Simulation summary

GGA-PBEsol predicts that a vanadium atom occupying a niobium lattice site (site 5 of 7) in ordered Ta0.125Nb0.875N (space group #25) (7.14% V-doped) has a length of lattice vector a of 2.946 Å, a cell parameter along the b axis of 5.488 Å, a unit-cell edge length c of 10.20 Å, an average distance from the impurity site to the 6 nearest atoms of 2.151 Å and a per-atom volume change ΔV/V0 of -1.140 %. GGA-PBEsol predicts that HfSnSi2O8 (space group #119) has a length of lattice vector a of 6.541 Å, a unit-cell edge length c of 6.014 Å, a ρ of 6.213 g cm⁻³, an average nearest-neighbour interatomic distance of 1.713 Å and a Si–neighbour distance averaged over the 4 closest atoms of 1.636 Å. GGA-PBE predicts that Na substituting for Hf in HfZr2N3 (space group Pmmn) (1 in 4) has a length of lattice vector a of 3.241 Å, a cell parameter along the b axis of 4.580 Å, a unit-cell edge length c of 9.714 Å, an average distance from the impurity site to the 6 nearest atoms of 2.357 Å and a per-atom volume change ΔV/V0 of 0.304 %. GGA-PBE gives CaZn2As2 (space group P-3m1) a length of lattice vector a of 4.193 Å, a unit-cell edge length c of 7.034 Å, a ρ of 4.971 g cm⁻³, an average nearest-neighbour interatomic distance of 2.640 Å and a shortest interatomic distance of 2.544 Å. In the lab, it shows a = 4.162, c = 7.01 Å (diffraction) and a density of 5.06 g/cm³ (CaAl2Si2 type, X-ray density, X-ray diffraction). PBE+D3(BJ) gives InGa3Se4 (space group P3m1) a length of lattice vector a of 3.837 Å and a unit-cell edge length c of 16.09 Å. GGA-PBEsol predicts that a silicon atom occupying an aluminum lattice site in GaAl2As3 (space group #44) (10% Si-doped) has a length of lattice vector a of 4.011 Å, a cell parameter along the b axis of 12.10 Å, a unit-cell edge length c of 5.666 Å, an average distance from the impurity site to the 4 nearest atoms of 2.404 Å and a per-atom volume change ΔV/V0 of -0.331 %. GGA-PBEsol gives a molybdenum atom occupying a vanadium lattice site in LuVS4 (space group #141) (site fraction 1/6) a length of lattice vector a of 8.731 Å, a unit-cell edge length c of 7.095 Å, an average distance from the impurity site to the 4 nearest atoms of 2.179 Å and a per-atom volume change ΔV/V0 of 0.665 %. GGA-PBEsol predicts that a zinc atom occupying a copper lattice site (site 1 of 2) in CaCu2SnSe4 (space group #82) (site fraction 1/8) has a length of lattice vector a of 5.863 Å, a unit-cell edge length c of 11.98 Å, an average distance from the impurity site to the 4 nearest atoms of 2.473 Å and a per-atom volume change ΔV/V0 of 1.423 %. GGA-PBE gives Ga substituting for Mg in MgMnTe2 (space group P-4m2) (1 in 8) a length of lattice vector a of 4.525 Å, a unit-cell edge length c of 6.366 Å, an average distance from the impurity site to the 4 nearest atoms of 2.809 Å and a per-atom volume change ΔV/V0 of -0.215 %. GGA-PBEsol gives SnSiO4 (space group I-4) a length of lattice vector a of 5.258 Å and a unit-cell edge length c of 7.736 Å. r²SCAN predicts that GaBNAs (space group #31) has a length of lattice vector a of 3.293 Å, a cell parameter along the b axis of 5.650 Å, a unit-cell edge length c of 5.443 Å, a ρ of 5.558 g cm⁻³, an average nearest-neighbour interatomic distance of 1.796 Å and an As–neighbour distance averaged over the 3 closest atoms of 2.078 Å. PBE+D3(BJ) predicts that TaSnS2Se2 (space group #6) has a length of lattice vector a of 5.809 Å, a cell parameter along the b axis of 3.588 Å and a unit-cell edge length c of 6.623 Å. GGA-PBE gives a lead atom occupying a niobium lattice site in TiTaNbC3 (space group #156) (site fraction 1/4) a length of lattice vector a of 3.171 Å, a unit-cell edge length c of 7.764 Å, an average distance from the impurity site to the 6 nearest atoms of 2.346 Å and a per-atom volume change ΔV/V0 of 3.336 %. r²SCAN gives Li3Al2GaO6 (space group #12) a length of lattice vector a of 4.911 Å, a cell parameter along the b axis of 8.507 Å, a unit-cell edge length c of 5.025 Å, a ρ of 4.024 g cm⁻³, an average nearest-neighbour interatomic distance of 1.961 Å and a β (conventional cell) of 109.0 °. r²SCAN gives O substituting for N in Na3N (space group P6/mmm) (25% O) a length of lattice vector a of 4.376 Å, a unit-cell edge length c of 4.738 Å, an average distance from the impurity site to the 8 nearest atoms of 2.490 Å and a per-atom volume change ΔV/V0 of -0.946 %. GGA-PBE gives a strontium atom occupying a lutetium lattice site in M-type LuTaO4 (site fraction 1/4) a length of lattice vector a of 7.101 Å, a cell parameter along the b axis of 11.02 Å, a unit-cell edge length c of 5.104 Å, an average distance from the impurity site to the 8 nearest atoms of 2.506 Å and a per-atom volume change ΔV/V0 of 4.506 %. GGA-PBEsol predicts that a niobium atom occupying a tungsten lattice site in tetragonal WO3 (space group #130) (site fraction 1/8) has a length of lattice vector a of 5.360 Å, a unit-cell edge length c of 7.838 Å, an average distance from the impurity site to the 6 nearest atoms of 1.976 Å and a per-atom volume change ΔV/V0 of 3.521 %. GGA-PBE gives a niobium atom occupying a tantalum lattice site in trirutile-type MgTa2O6 (site fraction 1/8) a length of lattice vector a of 4.774 Å, a unit-cell edge length c of 9.249 Å, an average distance from the impurity site to the 6 nearest atoms of 2.000 Å and a per-atom volume change ΔV/V0 of -0.062 %. GGA-PBEsol gives a vanadium atom occupying a tin lattice site in stannite-type Cu2CdSnSe4 (site fraction 1/4) a length of lattice vector a of 5.781 Å, a unit-cell edge length c of 11.29 Å, an average distance from the impurity site to the 4 nearest atoms of 2.367 Å and a per-atom volume change ΔV/V0 of -1.970 %. GGA-PBE predicts that an oxygen atom occupying a fluorine lattice site in AgHF2 (space group #166) (site fraction 1/16) has a length of lattice vector a of 3.775 Å, a unit-cell edge length c of 14.27 Å, an average distance from the dopant site to its nearest neighbor of 1.012 Å and a per-atom volume change ΔV/V0 of -2.128 %. GGA-PBE gives CoNi3Ge2Si2 (space group #6) a length of lattice vector a of 5.289 Å, a cell parameter along the b axis of 3.340 Å, a unit-cell edge length c of 11.63 Å, a ρ of 7.052 g cm⁻³, an average nearest-neighbour interatomic distance of 2.313 Å and a β (conventional cell) of 90.13 °. GGA-PBE predicts that Ge2Sb2Te5 (space group #8) has a length of lattice vector a of 13.64 Å, a cell parameter along the b axis of 6.104 Å and a unit-cell edge length c of 9.627 Å. GGA-PBEsol predicts that ordered In0.5Al0.5Sb (space group #31) has a length of lattice vector a of 4.474 Å, a cell parameter along the b axis of 7.732 Å and a unit-cell edge length c of 7.351 Å. GGA-PBE predicts that ZrTi3Si3Ge (space group #6) has a length of lattice vector a of 5.129 Å, a cell parameter along the b axis of 3.716 Å and a unit-cell edge length c of 6.717 Å.